DFT results

SrAu$_{3}$Ge in P4/nmm / r2SCAN / bulk modulus: 80 GPa
Hg$_{3}$Te$_{2}$Cl$_{2}$ in I2$_{1}$3 / r2SCAN+rVV10 / theoretical band gap: 2.1 eV; vs expt.: band gap 2.63 eV (295 K, absorption edge)
Co$_{7}$Pd in P-6m2 / r2SCAN / formation energy: 0.1 eV/atom
MgGa$_{2}$SnN$_{4}$ in Pmn2$_{1}$ / r2SCAN / net magnetic moment: 0.0 μB/atom
BaSbO2I in Cmcm / diffusion Monte Carlo on cohesion (with LDA's fixed nodes, against r2SCAN) / correction by diffusion Monte Carlo to the cohesive energy: -0.04 eV per atom
Sc$_{4}$PS$_{3}$ in Pm-3m / derived from ABINIT (r2SCAN) and from the RPA on formation and cohesion (on r2SCAN's orbitals) / disagreement between the RPA's formation energy and the functional's: 0.08 eV per atom
GdGaSn$_{2}$ in P4/mmm, (111) facet / r2SCAN / work function: 3.8 eV
Ni$_{5}$O$_{8}$ in R-3m / r2SCAN+DMFT at 600 K / share of one kind of magnetic ion in the states at the poorer edge of the gap by DMFT: 1 %
Ti$_{2}$VPd in Fm-3m, double counting: fixed, bands: r2scan, kelvin: 600 / r2SCAN+DMFT at 600 K with a fixed double counting, paramagnetic / paramagnet's gap by DMFT: 0.0 eV / lasting local moment by DMFT: 1.05 μB / instantaneous local moment by DMFT: 2.111 μB
Cs$_{2}$PdAs$_{2}$ in Cmcm / HSE06 / theoretical band gap: 1.4 eV
V$_{2}$OsC in P6$_{3}$/mmc, (10-10) facet / r2SCAN / surface energy: 2.7 J/m2
In$_{2}$As$_{2}$Te$_{5}$ in P-3m1 / vdW-DF-cx / net magnetic moment: 0.0 μB/atom
Ca3PBr3 in Pm-3m / HSE06 / theoretical least direct gap: 2.53 eV
ordered Cd$_{0.5}$Zn$_{0.5}$Te$_{0.25}$Se$_{0.75}$ in C2 / DD-RSH-CAM with spin-orbit coupling / theoretical excess of the least direct gap over the band gap by DD-RSH-CAM: 0.00 eV
Ba4OF6 in P63mc / HSE06 / net magnetic moment: 0.0 μB/atom
CePd2Al2 in P4/nmm, (113) surface / r2SCAN / surface energy: 1.3 J/m2
chalcopyrite BeSnAs$_{2}$ in I-42d, (116) facet / r2SCAN / surface energy: 0.9 J/m2
ZrV in Fd-3m / r2SCAN / tensile strain at the peak stress: 32 % / ideal tensile strength along a cube axis: 20.7 GPa
Al5C3N in P63/mmc / diffusion Monte Carlo on cohesion (with LDA's fixed nodes) / cohesive energy by diffusion Monte Carlo: 5.53 eV per atom
Ca$_{3}$Al$_{3}$N$_{5}$ in P-1 / r2SCAN / formation energy: -1.4 eV/atom
ThB$_{4}$ (thorium tetraboride) in P4/mbm / r2SCAN / formation energy: -0.7 eV/atom; vs expt.: formation enthalpy -218 kJ/mol, or -0.452 eV/atom
Fe5Co4 in I4/mmm / r2SCAN / volume: 11 Å³/atom
B27-titanium monoboride, (210) facet / r2SCAN / work function: 4.2 eV
SrCa2P2 in P-3m1 / derived from diffusion Monte Carlo on cohesion (with LDA's fixed nodes) and from the RPA on formation and cohesion (on r2SCAN's orbitals) / shortfall of the RPA's cohesive energy: 0.16 eV per atom
praseodymium palladium silicide PrPd2Si in Pnma, (011) surface plane / r2SCAN / work function: 2.5 eV
Ca$_{2}$CdAs$_{2}$ in Cm, (201) facet / r2SCAN+rVV10 (remark: may be polar) / surface energy: 0.9 J/m2
RuB (ruthenium monoboride) in F-43m / r2SCAN / net magnetic moment: 0.5 μB/atom
Fe$_{7}$Co in Im-3m / the calculation of magnetocrystalline anisotropy (cubic symmetry alone, to second order) / self-consistent anisotropy constant K in r2SCAN: 0.00 MJ/m³ / self-consistent anisotropy energy per magnetic atom in r2SCAN: 0.000 meV / self-consistent anisotropy field in r2SCAN: 0.0 T / self-consistent bound on the energy product in r2SCAN: 0 kJ/m³ / self-consistent magnetic hardness κ in r2SCAN: 0.00
Ba$_{3}$SrSb$_{2}$O$_{9}$ in P-1, (001) facet / r2SCAN / surface energy: 0.9 J/m2
Ta$_{4}$NiGa in P4/mcc, (101) facet, nonmagnetic calculation / r2SCAN / surface energy: 2.8 J/m2
CuCdGaS$_{3}$ in Cm / DD-r2SCANH with spin-orbit coupling / theoretical band gap: 1.7 eV
CuScSe$_{2}$ in Pnma / r2SCAN+rVV10 / volume: 20 Å³/atom